First-principles data

formula & space group & system & observed & functional & remark & result \\
\hline
ordered Mg$_{0.75}$Zn$_{0.25}$O & No. 123 & - & - & RPBE & - & VRH shear modulus G 108.5 GPa; modulus of elasticity (Hill average) 261.6 GPa; E − E(Cmmm) 2.77 meV per atom \\
ScZrPd$_4$ & No. 216 & - & - & PET-OMat-S (machine-learned potential) & - & VRH shear modulus G 60.38 GPa; modulus of elasticity (Hill average) 159.5 GPa; elastic modulus C$_{11}$ 199.8 GPa; elastic modulus C$_{12}$ 122.7 GPa; elastic modulus C$_{44}$ 81.64 GPa \\
1T-hafnium(IV) selenide & - & - & - & LDA & - & VRH shear modulus G 29.43 GPa; modulus of elasticity (Hill average) 71.17 GPa; elastic modulus C$_{11}$ 129.3 GPa; elastic modulus C$_{12}$ 26.20 GPa; elastic modulus C$_{13}$ 10.89 GPa; elastic modulus C$_{33}$ 51.94 GPa \\
TiMoN$_2$ & No. 174 & - & - & PET-OMat-S (machine-learned potential) & - & VRH shear modulus G 132.1 GPa; modulus of elasticity (Hill average) 340.2 GPa; elastic modulus C$_{11}$ 432.5 GPa; elastic modulus C$_{12}$ 211.9 GPa; elastic modulus C$_{13}$ 141.1 GPa; elastic modulus C$_{33}$ 549.0 GPa \\
IrNiGeSi & No. 6 & - & - & PET-OMat-S (machine-learned potential) & - & VRH shear modulus G 72.20 GPa; modulus of elasticity (Hill average) 189.0 GPa \\
ordered Ge$_{0.5}$Si$_{0.5}$O$_2$ & No. 113 & - & - & MACE-MPA-0 (machine-learned potential) & - & VRH shear modulus G 166.2 GPa; modulus of elasticity (Hill average) 406.3 GPa; elastic modulus C$_{11}$ 341.9 GPa; elastic modulus C$_{12}$ 157.2 GPa; elastic modulus C$_{13}$ 167.8 GPa; elastic modulus C$_{33}$ 591.7 GPa \\
ordered Ga$_{0.5}$Al$_{0.5}$N & No. 156 & at the lattice parameters of InAlN$_2$ & - & PBEsol & - & VRH shear modulus G 97.51 GPa; modulus of elasticity (Hill average) 213.6 GPa; elastic modulus C$_{11}$ 237.0 GPa; elastic modulus C$_{12}$ 30.86 GPa; elastic modulus C$_{13}$ 9.09 GPa \\
MgCd$_2$HgS$_4$ & No. 156 & - & - & PET-OMat-S (machine-learned potential) & - & VRH shear modulus G 17.08 GPa; modulus of elasticity (Hill average) 46.25 GPa; elastic modulus C$_{11}$ 77.08 GPa; elastic modulus C$_{12}$ 44.96 GPa; elastic modulus C$_{13}$ 36.54 GPa; elastic modulus C$_{33}$ 84.41 GPa \\
SnSi$_6$C$_7$ & No. 160 & - & - & PET-MAD-S 1.6 (machine-learned potential) & - & VRH shear modulus G 153.7 GPa; modulus of elasticity (Hill average) 365.7 GPa; elastic modulus C$_{11}$ 419.9 GPa; elastic modulus C$_{12}$ 104.4 GPa; elastic modulus C$_{13}$ 58.96 GPa; elastic modulus C$_{33}$ 484.9 GPa \\
Ag$_3$IBr$_2$ & No. 164 & - & - & r2SCAN & - & VRH shear modulus G 10.79 GPa; modulus of elasticity (Hill average) 29.87 GPa; elastic modulus C$_{11}$ 57.57 GPa; elastic modulus C$_{12}$ 35.84 GPa; elastic modulus C$_{13}$ 36.63 GPa \\
cubic SrTiO3 & Pm-3m & started as Pmmm & shear modulus = 117 GPa (perovskite, isotropic aggregate value), Young's modulus = 285 GPa, C11 = 311.6 GPa (cubic perovskite, single crystal, 295 K, resonant ultrasound spectroscopy), C12 = 100.64 GPa (cubic, single crystal, 298 K), C44 = 125 GPa (cubic perovskite, resonant ultrasound spectroscopy) & MACE-MPA-0 (machine-learned potential) & - & VRH shear modulus G 108.3 GPa; modulus of elasticity (Hill average) 269.0 GPa; elastic modulus C$_{11}$ 313.9 GPa; elastic modulus C$_{12}$ 103.9 GPa; elastic modulus C$_{44}$ 110.5 GPa; E − E(Pm$\bar{3}$m) 0.00 meV per atom \\
In$_2$GaN$_3$ & No. 8 & - & - & GFN1-xTB (tight binding) & - & VRH shear modulus G 34.75 GPa; modulus of elasticity (Hill average) 91.57 GPa; Poisson's ratio (Hill) 0.317; calculated Vickers hardness (empirical relation) 5.248 GPa; longitudinal sound velocity v$_l$ (polycrystalline) 4.644 km/s; polycrystalline shear wave velocity 2.402 km/s \\
CoPtNi6 & Pmm2 & - & - & PET-OMat-S (machine-learned potential) & - & VRH shear modulus G 77.00 GPa; modulus of elasticity (Hill average) 205.1 GPa \\
FeNi2Sn3 & Cmmm & - & - & MACE-MPA-0 (machine-learned potential) & - & VRH shear modulus G 59.30 GPa; modulus of elasticity (Hill average) 150.8 GPa \\
Ga$_6$Se$_7$ & No. 11 & - & - & PET-OMAD-S (machine-learned potential) & doubtful: it relaxed to a cell whose proportions differ from the given one's by over 8% & VRH shear modulus G 18.57 GPa; modulus of elasticity (Hill average) 46.80 GPa; Poisson's ratio (Hill) 0.260; longitudinal sound velocity v$_l$ (polycrystalline) 3.186 km/s; polycrystalline shear wave velocity 1.814 km/s; Debye characteristic temperature from elastic data 214.3 K \\
Co$_2$IrAg & No. 25 & - & - & MACE-MPA-0 (machine-learned potential) & - & VRH shear modulus G 62.15 GPa; modulus of elasticity (Hill average) 163.6 GPa; Poisson's ratio (Hill) 0.317; longitudinal sound velocity v$_l$ (polycrystalline) 4.304 km/s; polycrystalline shear wave velocity 2.230 km/s; Debye characteristic temperature from elastic data 309.2 K \\